DFT results

At the PET-MAD-S 1.6 (machine-learned potential) level, TaNbP2 (Imm2) (-2% biaxial strain in the (001) plane) shows an E$_{strain}$ of 13.08 meV atom⁻¹ and a mean in-plane stress (negative in compression) of -6.890 GPa.
According to PBE+U, YCrF$_{7}$ (P2$_{1}$, #4) has a V/N of 15 A^3/atom.
At the PET-OMat-S (machine-learned potential) level, NbWAl$_{10}$ (P312, #149) shows a stiffness matrix element C44 of 106.2 GPa.
At the DFT (PBEsol) level, MnPtAs (F$\bar{4}$3m, #216) (NM calculation) (remark: doubtful) shows a density of electronic states g(E) within roughly 0.4 eV on either side of the Fermi level of 2.342 states/eV per atom.
At the SevenNet-l3i5+D3(BJ) (machine-learned potential) level, Ga$_{6}$SeS$_{5}$ (Cm, #8) ((100)-plane biaxial strain: +2%) shows a V/N of 22 A^3/atom.
According to DFT (LDA), Fe$_{2}$PtPd (Cmmm, #65) (under 2 GPa pressure) has a magnetization M of 1.6 Bohr magnetons per atom.
At the DFT (PBE) level, ordered MgS$_{0.875}$Se$_{0.125}$ (P3m1, #156) (under uniaxial strain of -1% in the [1$\bar{1}$00] direction) shows an E$_{strain}$ of 0.399 meV atom⁻¹ and a uniaxial normal stress (compression negative) of -0.534 GPa.
According to DFT (r2SCAN), ZrCu (Pm-3m) (+1.5% biaxial strain in the (001) plane) has a density of electronic states g(E) within roughly 0.2 eV on either side of the Fermi level of 1.382 states/eV per atom, a mean Fermi velocity ⟨v$_{F}$⟩ of 2.924 10⁵ m/s, an E$_{strain}$ of 1.081 meV atom⁻¹ and a mean in-plane stress (negative in compression) of 0.928 GPa.
At the PET-OMAD-S (machine-learned potential) level, SbNb2AsO10 (Pm) (+3.6% biaxial strain in the (001) plane) shows a V/N of 14 A^3/atom.
According to DFT (r2SCAN), Ta2Cr2TiC5 (I4/mmm) (on the lattice of Ta2W2TiC5) has a magnetization M of 0.5 Bohr magnetons per atom.
At the DFT (PBE) level, RuNiGe4 (R-3m) (+2% uniaxial strain along [11-20]) shows a density of electronic states g(E) within roughly 0.2 eV on either side of the Fermi level of 0.483 states/eV per atom, an E$_{strain}$ of 1.079 meV atom⁻¹ and a uniaxial normal stress (compression negative) of 0.996 GPa.
At the DFT (PBEsol) level, TiS (P63/mmc) shows a ΔE$_{f}$ of -1.6 eV atom⁻¹. Measurements on it find a formation enthalpy of -269.8 kJ/mol, or -1.398 eV/atom (thermochemical tables of Kubaschewski et al.).
At the DFT (r2SCAN) level, chromium(II) bromide (CrBr$_{2}$) (C2/m, #12) (under 3 GPa pressure) (remark: not the ground state) shows a highest spin magnetic moment among all atomic sites of 3.554 Bohr magnetons.
According to PET-OMAD-S (machine-learned potential), PbSiGe2 (P3m1) (+3% biaxial strain in the (0001) plane) has a V/N of 27 A^3/atom.
At the DFT (PBEsol) level, ordered In$_{0.5}$Ga$_{0.5}$N (P6$_{3}$mc, #186) (under 8 GPa pressure) shows a V/N of 12 A^3/atom.
According to rSCAN, CaLa$_{2}$FeO$_{6}$ (R$\bar{3}$, #148) has a magnetization M of 0.4 Bohr magnetons per atom.